First-principles data

| Crystal | Symmetry | System | experiment | Theory | Remark | Result |
|---|---|---|---|---|---|---|
| rhombohedral Cr2Pa2O11 | R-3m, rhombohedral | - | - | r²SCAN | - | cell volume per atom 19.4 A^3/atom |
| monoclinic Y3C4I2 | C2/m, monoclinic | start: r²SCAN | - | G0W0@r²SCAN | - | quasiparticle renormalization factor Z at E_F from G₀W₀ on top of r²SCAN 0.68; quasiparticle band narrowing at the Fermi energy (G₀W₀ on top of r²SCAN) -1 %; occupied bandwidth from G₀W₀ on top of r²SCAN 6.33 eV |
| tetragonal YTi31C31H | P4mm, tetragonal | - | - | r²SCAN | - | formation enthalpy -0.94 eV/atom |
| cubic Y5Al3Se12 | Ia-3d, cubic | - | - | r²SCAN+rVV10 | - | theoretical density 4.71 g/cm^3; energy relative to competing phases 56 meV/atom; cohesive energy 4.95 eV/atom |
| PbBiVO5 | P-1 | - | - | HSE06 | - | theoretical VBM–CBM gap 4.00 eV |
| orthorhombic Ba2MoO5 | Pnma, orthorhombic | - | - | r²SCAN+U | - | formation enthalpy -2.77 eV/atom |
| orthorhombic Mg2SiO4 | Pmma, orthorhombic | - | - | r²SCAN | - | high-frequency dielectric constant ε_∞ (r2SCAN) 2.86 |
| tetragonal Pt5Hg2Al | P4/mmm, tetragonal | - | - | r²SCAN | - | net magnetization 0.00 μ_B/atom |
| monoclinic KGe3Si2 | C2/m, monoclinic | - | - | r²SCAN | - | cell volume per atom 21.8 A^3/atom |
| monoclinic LaAg3O6 | P21/m, monoclinic | - | - | r²SCAN | - | bulk elastic modulus 91 GPa |
| cubic BaNbO3 | P23, cubic | - | - | r²SCAN | the magnetic order is undecided | maximum local magnetic moment 0.13 μ_B; magnetization 0.03 T; modulus of the electron spin polarization P(E_F) 100 % |
| rhombohedral LiCaGaAsS | R-3m, rhombohedral | - | - | r²SCAN | - | theoretical density 3.59 g/cm^3; energy relative to competing phases 10 meV/atom; cohesive energy 3.79 eV/atom |
| tetragonal ThPtSi | I41md, tetragonal | (112) surface | - | r²SCAN | - | E_surf 1.33 J m-2 |
| tetragonal MgSb2O6 | P42/mnm, tetragonal | - | - | r²SCAN | - | net magnetization 0.00 μ_B/atom |
| orthorhombic Cs3BC7 | C2221, orthorhombic | - | - | HSE06 | - | theoretical VBM–CBM gap 0.00 eV |
| Zn2SnSiN4 | Pmn21 | - | - | HSE06 with spin-orbit coupling where it matters | - | CBM effective mass 0.26 mₑ |
| trigonal NaBa2LaPt2Zn2C12 | P-3m1, trigonal | - | - | r²SCAN+rVV10, for its lowest face | - | surface formation energy per unit area 0.39 J m-2; Φ 3.52 eV |
| trigonal GaPHCl | P-3m1, trigonal | - | - | HSE06 | - | theoretical VBM–CBM gap 2.88 eV |
| orthorhombic Nb2CrBC2 | Cmcm, orthorhombic | - | - | r²SCAN | - | formation enthalpy -0.57 eV/atom |
| orthorhombic Cs2Rb2PdTe2Cl2 | Pbam, orthorhombic | (010) surface | - | r²SCAN+rVV10 | - | E_surf 0.40 J m-2 |
| Y2Zn | Pnma | compare: mixture | - | PBEsol | - | volume calculated with the PBEsol functional 24.77 A^3/atom; energy of formation ΔE_f (GGA-PBEsol) -0.253 eV/atom |
| tetragonal Mg2GeO4 | P4122, tetragonal | - | - | HSE06 | - | net magnetization 0.00 μ_B/atom |
| SrSnF6 | P-31c | (11-20) surface, against: CdTe | - | band alignment (HSE06, as a correction to r²SCAN+rVV10) | about 0.5 eV less on a face of like energy | hole barrier height Φ_h from CdTe (HSE06, most stable facet) 6.03 eV |
| cubic Ge23RuN32 | P-43m, cubic | - | - | r²SCANh | - | theoretical E_gap with SO coupling 1.78 eV; theoretical density 6.68 g/cm^3; energy relative to competing phases 170 meV/atom |
| monoclinic Sr3CuO2(O2)2 | P21/c, monoclinic | - | - | r²SCAN+U | - | theoretical E_g^dir 1.81 eV |
| orthorhombic Mo2SiO4 | Fddd, orthorhombic | - | - | r²SCAN+U | - | maximum local magnetic moment 2.10 μ_B; magnetization 0.00 T; energy gain of the FM state over the most stable alternative spin configuration -471 meV per magnetic atom |
| Cr3Nb9S16 | P-3m1 | - | - | r²SCAN | the magnetic order is undecided | maximum local magnetic moment 3.33 μ_B; magnetization 0.05 T; modulus of the electron spin polarization P(E_F) 6 % |
| tetragonal BaPr2Sc2O7 | P42/mnm, tetragonal | - | - | HSE06 | 4f levels left out | theoretical E_g^dir 5.30 eV |
| trigonal ZnTiN2 | P3m1, trigonal | - | - | r²SCAN | - | formation enthalpy -1.02 eV/atom |
| orthorhombic ZrMo2O8 | Pmn21, orthorhombic | - | - | HSE06 | - | theoretical E_g^dir 4.78 eV |
| orthorhombic PtSi | - | - | volume = 14.79 Å³/atom (diffraction) | r²SCAN | - | cell volume per atom 15.1 A^3/atom |
| tetragonal LaNiGa | P4/nmm, tetragonal | - | - | PBEsol | - | net magnetization 0.00 μ_B/atom |